Boltzmann equation in r²SCAN+rVV10 predicts that tetragonal In<sub>2</sub>TeS<sub>4</sub> (I4/m, tetragonal) has a wave-like tunneling fraction of the lattice thermal conductivity at room temperature from the Boltzmann transport equation with r2SCAN of 2.72 %, a ratio of maximum to minimum directional lattice thermal conductivity at room temperature from the Boltzmann transport equation with the r2SCAN functional of 1.15, a lattice thermal conductivity along the least conductive direction at room temperature (BTE, r2SCAN) of 3.98 W/mK, an average phonon linewidth-to-frequency ratio at room temperature from the Boltzmann transport equation with r2SCAN of 2.90 % and a mean phonon thermal conductivity κ<sub>ph</sub> at room temperature calculated using r2SCAN with van der Waals corrections of 4.2 W/mK.
Boltzmann equation in r²SCAN+rVV10 predicts that Cu3VSeS3 (Pmn21) has a wave-like tunneling fraction of the lattice thermal conductivity at room temperature from the Boltzmann transport equation with r2SCAN of 3.05 %, a ratio of maximum to minimum directional lattice thermal conductivity at room temperature from the Boltzmann transport equation with the r2SCAN functional of 1.33, a lattice thermal conductivity along the least conductive direction at room temperature (BTE, r2SCAN) of 2.91 W/mK, an average phonon linewidth-to-frequency ratio at room temperature from the Boltzmann transport equation with r2SCAN of 2.33 %, an orientation-averaged phonon thermal conductivity at room temperature from r²SCAN Boltzmann transport calculations of 3.27 W/mK and an average lattice thermal conductivity at room temperature for a grain size of 50 nm (r2SCAN+rVV10) of 1.4 W/mK.
Boltzmann equation in r²SCAN+rVV10 predicts that monoclinic PdSiSe<sub>3</sub> (C2/m, monoclinic) has a wave-like tunneling fraction of the lattice thermal conductivity at room temperature from the Boltzmann transport equation with r2SCAN of 0.74 %, a ratio of maximum to minimum directional lattice thermal conductivity at room temperature from the Boltzmann transport equation with the r2SCAN functional of 23.26, a lattice thermal conductivity along the least conductive direction at room temperature (BTE, r2SCAN) of 1.05 W/mK, an average phonon linewidth-to-frequency ratio at room temperature from the Boltzmann transport equation with r2SCAN of 0.73 % and an orientation-averaged phonon thermal conductivity at room temperature from r²SCAN Boltzmann transport calculations of 8.90 W/mK.
Boltzmann equation in r²SCAN gives orthorhombic ordered Hg<sub>0.5</sub>Zn<sub>0.5</sub>Te (Pna2<sub>1</sub>, orthorhombic) a wave-like tunneling fraction of the lattice thermal conductivity at room temperature from the Boltzmann transport equation with r2SCAN of 9.73 %, a ratio of maximum to minimum directional lattice thermal conductivity at room temperature from the Boltzmann transport equation with the r2SCAN functional of 1.32, a lattice thermal conductivity along the least conductive direction at room temperature (BTE, r2SCAN) of 0.77 W/mK, an average phonon linewidth-to-frequency ratio at room temperature from the Boltzmann transport equation with r2SCAN of 4.03 % and an orientation-averaged phonon thermal conductivity at room temperature from r²SCAN Boltzmann transport calculations of 0.90 W/mK.
Boltzmann equation in r²SCAN predicts that orthorhombic intermetallic CsSnBi (Cmc2<sub>1</sub>, orthorhombic) has a wave-like tunneling fraction of the lattice thermal conductivity at room temperature from the Boltzmann transport equation with r2SCAN of 3.76 %, a ratio of maximum to minimum directional lattice thermal conductivity at room temperature from the Boltzmann transport equation with the r2SCAN functional of 2.33, a lattice thermal conductivity along the least conductive direction at room temperature (BTE, r2SCAN) of 0.51 W/mK, an average phonon linewidth-to-frequency ratio at room temperature from the Boltzmann transport equation with r2SCAN of 1.65 % and an avg. lattice thermal conductivity (LTC) at room temperature with the r2SCAN meta-GGA of 0.95 W/mK.
Boltzmann equation in r²SCAN gives CdSb-type zinc monoantimonide a wave-like tunneling fraction of the lattice thermal conductivity at room temperature from the Boltzmann transport equation with r2SCAN of 6.00 %, a ratio of maximum to minimum directional lattice thermal conductivity at room temperature from the Boltzmann transport equation with the r2SCAN functional of 1.25, a lattice thermal conductivity along the least conductive direction at room temperature (BTE, r2SCAN) of 2.20 W/mK, an average phonon linewidth-to-frequency ratio at room temperature from the Boltzmann transport equation with r2SCAN of 4.60 % and an avg. lattice thermal conductivity (LTC) at room temperature with the r2SCAN meta-GGA of 2.55 W/mK. When it is measured, the thermal conductivity is 0.03 W/(cm K), or 3 W/(m K) (298 K, conductivity 556 S/cm).
Boltzmann equation in r²SCAN predicts that rhombohedral zirconium tungsten rhenium nitride (ZrWRe<sub>2</sub>N<sub>6</sub>) (R3, rhombohedral) has a wave-like tunneling fraction of the lattice thermal conductivity at room temperature from the Boltzmann transport equation with r2SCAN of 14.53 % and an average phonon linewidth-to-frequency ratio at room temperature from the Boltzmann transport equation with r2SCAN of 3.62 %.
Boltzmann equation in r²SCAN gives cubic scandium(III) nitride a wave-like tunneling fraction of the lattice thermal conductivity at room temperature from the Boltzmann transport equation with r2SCAN of 0.00 %, a ratio of maximum to minimum directional lattice thermal conductivity at room temperature from the Boltzmann transport equation with the r2SCAN functional of 1.00, a lattice thermal conductivity along the least conductive direction at room temperature (BTE, r2SCAN) of 39.38 W/mK, an average phonon linewidth-to-frequency ratio at room temperature from the Boltzmann transport equation with r2SCAN of 1.30 % and an orientation-averaged phonon thermal conductivity at room temperature from r²SCAN Boltzmann transport calculations of 39.38 W/mK. Measurements on ScN (Fm-3m) find a thermal conductivity of 27.9 W/(m K) (cubic).
Boltzmann equation in r²SCAN gives GaAl3As4 (I-42m) a wave-like tunneling fraction of the lattice thermal conductivity at room temperature from the Boltzmann transport equation with r2SCAN of 0.00 %, a ratio of maximum to minimum directional lattice thermal conductivity at room temperature from the Boltzmann transport equation with the r2SCAN functional of 1.04, a lattice thermal conductivity along the least conductive direction at room temperature (BTE, r2SCAN) of 46.19 W/mK, an average phonon linewidth-to-frequency ratio at room temperature from the Boltzmann transport equation with r2SCAN of 0.30 % and an avg. lattice thermal conductivity (LTC) at room temperature with the r2SCAN meta-GGA of 47.3 W/mK.
Boltzmann equation in r²SCAN+rVV10 gives orthorhombic InGaSeS<sub>2</sub> (Cmc2<sub>1</sub>, orthorhombic) a wave-like tunneling fraction of the lattice thermal conductivity at room temperature from the Boltzmann transport equation with r2SCAN of 2.00 %, a ratio of maximum to minimum directional lattice thermal conductivity at room temperature from the Boltzmann transport equation with the r2SCAN functional of 6.00, a lattice thermal conductivity along the least conductive direction at room temperature (BTE, r2SCAN) of 1.11 W/mK, an average phonon linewidth-to-frequency ratio at room temperature from the Boltzmann transport equation with r2SCAN of 2.00 % and a mean phonon thermal conductivity κ<sub>ph</sub> at room temperature calculated using r2SCAN with van der Waals corrections of 4.56 W/mK.
Boltzmann equation in r²SCAN+rVV10 gives rhombohedral intermetallic Sr<sub>3</sub>LuBi<sub>3</sub> (R3c, rhombohedral) a wave-like tunneling fraction of the lattice thermal conductivity at room temperature from the Boltzmann transport equation with r2SCAN of 11.11 %, a ratio of maximum to minimum directional lattice thermal conductivity at room temperature from the Boltzmann transport equation with the r2SCAN functional of 1.17, a lattice thermal conductivity along the least conductive direction at room temperature (BTE, r2SCAN) of 1.06 W/mK, an average phonon linewidth-to-frequency ratio at room temperature from the Boltzmann transport equation with r2SCAN of 1.61 % and an orientation-averaged phonon thermal conductivity at room temperature from r²SCAN Boltzmann transport calculations of 1.13 W/mK.
Boltzmann equation in r²SCAN+rVV10 predicts that MgHgTe2 (R3m) has a wave-like tunneling fraction of the lattice thermal conductivity at room temperature from the Boltzmann transport equation with r2SCAN of 5.00 %, a ratio of maximum to minimum directional lattice thermal conductivity at room temperature from the Boltzmann transport equation with the r2SCAN functional of 1.57, a lattice thermal conductivity along the least conductive direction at room temperature (BTE, r2SCAN) of 1.13 W/mK, an average phonon linewidth-to-frequency ratio at room temperature from the Boltzmann transport equation with r2SCAN of 5.80 % and an orientation-averaged phonon thermal conductivity at room temperature from r²SCAN Boltzmann transport calculations of 1.56 W/mK.
Boltzmann equation in r²SCAN predicts that La2GaN3 (C2/c) has a wave-like tunneling fraction of the lattice thermal conductivity at room temperature from the Boltzmann transport equation with r2SCAN of 16.08 %, a ratio of maximum to minimum directional lattice thermal conductivity at room temperature from the Boltzmann transport equation with the r2SCAN functional of 1.06, a minimum over directions of the r2SCAN lattice thermal conductivity (LTC) at room temperature of 2.60 W/mK, an average phonon linewidth-to-frequency ratio at room temperature from the Boltzmann transport equation with r2SCAN of 2.83 % and an orientation-averaged phonon thermal conductivity at room temperature from r²SCAN Boltzmann transport calculations of 2.73 W/mK.
Boltzmann equation in r²SCAN+rVV10 predicts that rhombohedral LiZr<sub>2</sub>RhIrCuSn<sub>2</sub> (R3m, rhombohedral) has a wave-like tunneling fraction of the lattice thermal conductivity at room temperature from the Boltzmann transport equation with r2SCAN of 34.68 %, a ratio of maximum to minimum directional lattice thermal conductivity at room temperature from the Boltzmann transport equation with the r2SCAN functional of 1.25, a lattice thermal conductivity along the least conductive direction at room temperature (BTE, r2SCAN) of 0.92 W/mK, an average phonon linewidth-to-frequency ratio at room temperature from the Boltzmann transport equation with r2SCAN of 5.02 % and an orientation-averaged phonon thermal conductivity at room temperature from r²SCAN Boltzmann transport calculations of 1.08 W/mK.
Boltzmann equation in r²SCAN+rVV10 predicts that cubic aluminium antimonide has a wave-like tunneling fraction of the lattice thermal conductivity at room temperature from the Boltzmann transport equation with r2SCAN of 1.00 %, a ratio of maximum to minimum directional lattice thermal conductivity at room temperature from the Boltzmann transport equation with the r2SCAN functional of 1.00, a lattice thermal conductivity along the least conductive direction at room temperature (BTE, r2SCAN) of 56.39 W/mK, an average phonon linewidth-to-frequency ratio at room temperature from the Boltzmann transport equation with r2SCAN of 0.20 % and a mean phonon thermal conductivity κ<sub>ph</sub> at room temperature calculated using r2SCAN with van der Waals corrections of 56.4 W/mK. In experiments on it, the thermal conductivity is 56 W/(m K) (300 K).
Boltzmann equation in r²SCAN predicts that tetragonal scandium iridium oxide (Sc<sub>2</sub>IrO<sub>6</sub>) (P4<sub>2</sub>/mnm, tetragonal) has a wave-like tunneling fraction of the lattice thermal conductivity at room temperature from the Boltzmann transport equation with r2SCAN of 2.52 % and a r2SCAN average phonon linewidth-to-frequency ratio at room temperature of 1.6 %.
Boltzmann equation in r²SCAN+rVV10 predicts that orthorhombic cesium rubidium bismuth telluride (Cs<sub>2</sub>RbBiTe<sub>3</sub>) (Pnma, orthorhombic) has a wave-like tunneling fraction of the lattice thermal conductivity at room temperature from the Boltzmann transport equation with r2SCAN of 45.00 %, a ratio of maximum to minimum directional lattice thermal conductivity at room temperature from the Boltzmann transport equation with the r2SCAN functional of 1.54, a lattice thermal conductivity along the least conductive direction at room temperature (BTE, r2SCAN) of 0.18 W/mK, an average phonon linewidth-to-frequency ratio at room temperature from the Boltzmann transport equation with r2SCAN of 7.60 % and a mean phonon thermal conductivity κ<sub>ph</sub> at room temperature calculated using r2SCAN with van der Waals corrections of 0.24 W/mK.
Boltzmann equation in r²SCAN gives In2Ga3O6N (P3m1) a wave-like tunneling fraction of the lattice thermal conductivity at room temperature from the Boltzmann transport equation with r2SCAN of 2.37 %, a ratio of maximum to minimum directional lattice thermal conductivity at room temperature from the Boltzmann transport equation with the r2SCAN functional of 1.66, a lattice thermal conductivity along the least conductive direction at room temperature (BTE, r2SCAN) of 13.31 W/mK, an average phonon linewidth-to-frequency ratio at room temperature from the Boltzmann transport equation with r2SCAN of 1.37 % and an avg. lattice thermal conductivity (LTC) at room temperature with the r2SCAN meta-GGA of 19.1 W/mK.
Boltzmann equation in r²SCAN+rVV10 gives monoclinic LiIn<sub>3</sub>GaP<sub>3</sub>TeS (P2, monoclinic) a wave-like tunneling fraction of the lattice thermal conductivity at room temperature from the Boltzmann transport equation with r2SCAN of 1.02 %, a maximum-to-minimum directional phonon thermal conductivity ratio at room temperature from vdW-corrected r²SCAN of 2.8, a smallest principal value of the lattice thermal conductivity tensor at room temperature from r²SCAN with van der Waals interactions of 3.81 W/mK, a mean phonon Γ/ω (r2SCAN+vdW, 300 K) of 0.6 % and an orientation-averaged phonon thermal conductivity at room temperature from r²SCAN Boltzmann transport calculations of 8.15 W/mK.
Boltzmann equation in r²SCAN predicts that LiBe2AlS4 (P21/c) has a wave-like tunneling fraction of the lattice thermal conductivity at room temperature from the Boltzmann transport equation with r2SCAN of 1.70 %, a ratio of maximum to minimum directional lattice thermal conductivity at room temperature from the Boltzmann transport equation with the r2SCAN functional of 1.53, a minimum over directions of the r2SCAN lattice thermal conductivity (LTC) at room temperature of 13.4 W/mK, an average phonon linewidth-to-frequency ratio at room temperature from the Boltzmann transport equation with r2SCAN of 0.84 % and an orientation-averaged phonon thermal conductivity at room temperature from r²SCAN Boltzmann transport calculations of 17.55 W/mK.
Boltzmann equation in r²SCAN predicts that rhombohedral scandium indium sulfide (Sc<sub>3</sub>InS<sub>6</sub>) (R3, rhombohedral) has a wave-like tunneling fraction of the lattice thermal conductivity at room temperature from the Boltzmann transport equation with r2SCAN of 10.02 %, a ratio of maximum to minimum directional lattice thermal conductivity at room temperature from the Boltzmann transport equation with the r2SCAN functional of 1.14, a lattice thermal conductivity along the least conductive direction at room temperature (BTE, r2SCAN) of 2.75 W/mK, an average phonon linewidth-to-frequency ratio at room temperature from the Boltzmann transport equation with r2SCAN of 2.32 % and an avg. lattice thermal conductivity (LTC) at room temperature with the r2SCAN meta-GGA of 2.9 W/mK.
Boltzmann equation in r²SCAN+rVV10 gives monoclinic sodium indium antimonide (NaInSb<sub>2</sub>) (P2<sub>1</sub>, monoclinic) (remark: relaxed again to a c axis 11% longer than its try's) a wave-like tunneling fraction of the lattice thermal conductivity at room temperature from the Boltzmann transport equation with r2SCAN of 17.15 %, a ratio of maximum to minimum directional lattice thermal conductivity at room temperature from the Boltzmann transport equation with the r2SCAN functional of 2.42, a lattice thermal conductivity along the least conductive direction at room temperature (BTE, r2SCAN) of 0.28 W/mK, an average phonon linewidth-to-frequency ratio at room temperature from the Boltzmann transport equation with r2SCAN of 7.59 % and an orientation-averaged phonon thermal conductivity at room temperature from r²SCAN Boltzmann transport calculations of 0.52 W/mK.
Boltzmann equation in r²SCAN gives monoclinic copper niobium oxide (CuNb<sub>3</sub>O<sub>8</sub>) (P2<sub>1</sub>/c, monoclinic) a wave-like tunneling fraction of the lattice thermal conductivity at room temperature from the Boltzmann transport equation with r2SCAN of 36.42 %, a κ<sub>L</sub>,max/κ<sub>L</sub>,min (r2SCAN, 300 K) of 1.7, a minimum over directions of the r2SCAN lattice thermal conductivity (LTC) at room temperature of 1.50 W/mK, a r2SCAN average phonon linewidth-to-frequency ratio at room temperature of 4.0 % and an orientation-averaged phonon thermal conductivity at room temperature from r²SCAN Boltzmann transport calculations of 2.00 W/mK.
Boltzmann equation in r²SCAN predicts that orthorhombic barium zinc oxide (BaZn<sub>2</sub>O<sub>3</sub>) (Immm, orthorhombic) has a wave-like tunneling fraction of the lattice thermal conductivity at room temperature from the Boltzmann transport equation with r2SCAN of 9.89 %, a ratio of maximum to minimum directional lattice thermal conductivity at room temperature from the Boltzmann transport equation with the r2SCAN functional of 1.10, a lattice thermal conductivity along the least conductive direction at room temperature (BTE, r2SCAN) of 3.93 W/mK, an average phonon linewidth-to-frequency ratio at room temperature from the Boltzmann transport equation with r2SCAN of 4.79 %, an orientation-averaged phonon thermal conductivity at room temperature from r²SCAN Boltzmann transport calculations of 4.08 W/mK and an average lattice thermal conductivity at room temperature for a grain size of 20 nm (r2SCAN) of 2.3 W/mK.
Boltzmann equation in r²SCAN predicts that orthorhombic Be<sub>2</sub>GeO<sub>4</sub> (Pnma, orthorhombic) has a wave-like tunneling fraction of the lattice thermal conductivity at room temperature from the Boltzmann transport equation with r2SCAN of 0.74 %, a ratio of maximum to minimum directional lattice thermal conductivity at room temperature from the Boltzmann transport equation with the r2SCAN functional of 1.47, a lattice thermal conductivity along the least conductive direction at room temperature (BTE, r2SCAN) of 35.73 W/mK, an average phonon linewidth-to-frequency ratio at room temperature from the Boltzmann transport equation with r2SCAN of 0.47 % and an orientation-averaged phonon thermal conductivity at room temperature from r²SCAN Boltzmann transport calculations of 43.73 W/mK.
Boltzmann equation in r²SCAN gives orthorhombic ordered CaTa<sub>0.5</sub>Nb<sub>0.5</sub>O<sub>2</sub>F (Ima2, orthorhombic) a wave-like tunneling fraction of the lattice thermal conductivity at room temperature from the Boltzmann transport equation with r2SCAN of 3.01 %, a κ<sub>L</sub>,max/κ<sub>L</sub>,min (r2SCAN, 300 K) of 5, a minimum over directions of the r2SCAN lattice thermal conductivity (LTC) at room temperature of 3.71 W/mK, a r2SCAN average phonon linewidth-to-frequency ratio at room temperature of 0.9 % and an orientation-averaged phonon thermal conductivity at room temperature from r²SCAN Boltzmann transport calculations of 12.81 W/mK.
Boltzmann equation in r²SCAN predicts that V2CrMnSi (P212121) has a wave-like tunneling fraction of the lattice thermal conductivity at room temperature from the Boltzmann transport equation with r2SCAN of 5.00 % and an average phonon linewidth-to-frequency ratio at room temperature from the Boltzmann transport equation with r2SCAN of 0.90 %.
Boltzmann equation in r²SCAN predicts that rhombohedral YGe<sub>2</sub>Si<sub>6</sub>O (R-3m, rhombohedral) has a wave-like tunneling fraction of the lattice thermal conductivity at room temperature from the Boltzmann transport equation with r2SCAN of 1.00 %, a κ<sub>L</sub>,max/κ<sub>L</sub>,min (r2SCAN, 300 K) of 2.9, a minimum over directions of the r2SCAN lattice thermal conductivity (LTC) at room temperature of 11.02 W/mK, a r2SCAN average phonon linewidth-to-frequency ratio at room temperature of 0.6 % and an orientation-averaged phonon thermal conductivity at room temperature from r²SCAN Boltzmann transport calculations of 25.19 W/mK.
Boltzmann equation in r²SCAN gives MgAl4SiP6 (P21) a wave-like tunneling fraction of the lattice thermal conductivity at room temperature from the Boltzmann transport equation with r2SCAN of 0.80 %, a ratio of maximum to minimum directional lattice thermal conductivity at room temperature from the Boltzmann transport equation with the r2SCAN functional of 1.13, a lattice thermal conductivity along the least conductive direction at room temperature (BTE, r2SCAN) of 37.48 W/mK, an average phonon linewidth-to-frequency ratio at room temperature from the Boltzmann transport equation with r2SCAN of 0.38 % and an avg. lattice thermal conductivity (LTC) at room temperature with the r2SCAN meta-GGA of 39.9 W/mK.
Boltzmann equation in r²SCAN+rVV10 gives β-indium(II) selenide (P6<sub>3</sub>/mmc, hexagonal) a wave-like tunneling fraction of the lattice thermal conductivity at room temperature from the Boltzmann transport equation with r2SCAN of 0.44 %, a ratio of maximum to minimum directional lattice thermal conductivity at room temperature from the Boltzmann transport equation with the r2SCAN functional of 7.24, a lattice thermal conductivity along the least conductive direction at room temperature (BTE, r2SCAN) of 1.66 W/mK, an average phonon linewidth-to-frequency ratio at room temperature from the Boltzmann transport equation with r2SCAN of 0.91 % and an orientation-averaged phonon thermal conductivity at room temperature from r²SCAN Boltzmann transport calculations of 8.59 W/mK. In experiments on InSe (R3m), the thermal conductivity is 8.5 W/(m K) (in the basal plane, 295 K, beam-offset time-domain thermoreflectance).
Boltzmann equation in r²SCAN predicts that Ca9Sn3O2 (P-3m1) has a wave-like tunneling fraction of the lattice thermal conductivity at room temperature from the Boltzmann transport equation with r2SCAN of 9.99 %, a ratio of maximum to minimum directional lattice thermal conductivity at room temperature from the Boltzmann transport equation with the r2SCAN functional of 1.09, a lattice thermal conductivity along the least conductive direction at room temperature (BTE, r2SCAN) of 4.00 W/mK, an average phonon linewidth-to-frequency ratio at room temperature from the Boltzmann transport equation with r2SCAN of 1.88 % and an avg. lattice thermal conductivity (LTC) at room temperature with the r2SCAN meta-GGA of 4.2 W/mK.
Boltzmann equation in r²SCAN predicts that rhombohedral copper magnesium chromium sulfide (Cu<sub>2</sub>MgCr<sub>4</sub>S<sub>8</sub>) (R-3m, rhombohedral) has a wave-like tunneling fraction of the lattice thermal conductivity at room temperature from the Boltzmann transport equation with r2SCAN of 13.25 % and an average phonon linewidth-to-frequency ratio at room temperature from the Boltzmann transport equation with r2SCAN of 3.36 %.